Calculated properties

A15 Nb₃Os
functional: r2SCAN
calculated band gap: 0.0 eV
lab value: band gap 0 eV (a metal, no gap)

Ni2Pd3 (I4/mmm), u: 7.0, double counting: fixed, kelvin: 600
functional: PBEsol+DMFT at 600 K with U = 7 eV and a fixed double counting, paramagnetic
paramagnet's gap by DMFT: 0.0 eV
mass enhancement by DMFT: 2.10
electronic heat capacity coefficient γ by DMFT, per formula unit: 70.4 mJ/(mol K²)
paramagnet's largest lasting local moment along one axis by DMFT: 0.60 μB
largest instantaneous local moment along one axis by DMFT: 1.08 μB

RuWO₄ (P4̄2₁m, no. 113)
functional: r2SCAN
density: 8.92 g/cm³
energy above competing phases: 71 meV/atom
cohesive energy: 6.04 eV/atom

RuTeS (P3̄m1, no. 164)
functional: r²SCAN+rVV10
volume: 21 Å³ per atom